Within PET-MAD-S 1.6 (machine-learned potential), tetragonal AuInTe2 (I-42d) is found to have a volume of 33 Å³ per atom.
Within vdW-DF-cx, tetragonal V2In (I4/mmm) (uniaxial strain ∥ [001]: +1.5%) is found to have a volume of 16 Å³ per atom.
Within DFT (PBEsol), tetragonal MoAu2Cu (P4mm) is found to have a volume of 15 Å³ per atom.
orthorhombic Cu2S (Cmcm) was studied in DFT-LDA, where its volume equals 15 Å³ per atom. When Cu2S (P43212) is measured, the volume is 15.02 Å³/atom (diffraction).